Simulation summary

compound  symmetry  system  functional  average volume per atom [Å3/atom]  experimental value
Sc3InN4  #166  -3% uniaxial strain along [0001]  PET-OMAD-S+D3(BJ) (machine-learned potential)  11.0  -
Y3ScRh4  #229  -  DFT-PBE  19.4  -
tetragonal PbTiO3  #99  -1.6% uniaxial strain along [001]  PW91  13.9  unstrained PbTiO3 (P4mm): volume 12.67 Å³/atom (158 K, diffraction)
Cd6Te5Se  #157  +2.4% biaxial strain in the (0001) plane  SevenNet-l3i5 (machine-learned potential)  36.4  -